CuPt-ordered GaP₀.₅As₀.₅, +0.8% [0001] uniaxial strain; PBE (remark: without LO-TO splitting); highest zone-center phonon 332 cm⁻¹
CoFePt2Ni4 (Pmmm); LDA; lattice constant a 3.580 Å; lattice constant b 3.587 Å; lattice constant c 7.151 Å; density 13.38 g/cm³; mean distance to the nearest neighbour 2.528 Å
CoVO4 (Cmmm); MACE-MPA-0 (machine-learned potential); lowest optical phonon at the zone centre (negative if imaginary) -203.3 cm⁻¹
CsKO (F-43m); PBE; electron effective mass 0.36 electron masses
Ru₂P₃ (P6₃/mmc, No. 194); PBEsol; density 6.616 g/cm³; mean distance to the nearest neighbour 2.352 Å; lattice constant a 3.652 Å; lattice constant c 12.82 Å; mean distance from the P site to its first shell of neighbours 2.414 Å
LuLaMgO₄ (I4mm, No. 107); HSE06@PBE; computed smallest direct gap 4.831 eV
BiSbTe₃ (P3m1, No. 156), at 2 gigapascals; r²SCAN+D3(BJ); volume 32.0 Å³ per atom
W3Mo (P2/m), -2.4% biaxial strain in the (100) plane; EAM (force field); energy relative to the unstrained cell 31.47 meV/atom; mean in-plane stress, positive in tension -13.48 GPa
SnAg (R-3m, No. 166), at the lattice parameters of AgAl; PBEsol (remark: without LO-TO splitting); highest zone-center phonon 242 cm⁻¹
spinel CdAl₂Se₄; PBEsol; hole mass (harmonic mean over directions) 0.530 m_e
marcasite iron(II) disulfide, +3% biaxial strain parallel to (001), zero out-of-plane strain; PBE (remark: without LO-TO splitting); highest zone-center phonon 411 cm⁻¹; vs expt.: unstrained FeS2 (Pnnm): highest zone-centre phonon 455 cm⁻¹ (Raman scattering)
1T-niobium diselenide, -0.5% biaxial strain parallel to (0001); PBE+D3(BJ); volume 20.5 Å³ per atom; vs expt.: unstrained NbSe2 (P-6m2): volume 22.24 Å³/atom (diffraction)
InAuSe₂ (I4/mcm, No. 140); r2SCAN; volume 23.5 Å³ per atom
Zn3InAlO6 (R3m), -1% biaxial strain in the (0001) plane; LDA; volume 11.0 Å³ per atom
ZnSnO₂ (P2₁/m, No. 11); rSCAN (remark: doubtful); hole mass (harmonic mean over directions) 1.170 m_e
TaV2N3 (P-6m2); LDA (remark: doubtful); density of states within about 0.2 eV of the Fermi level 0.139 states/eV per atom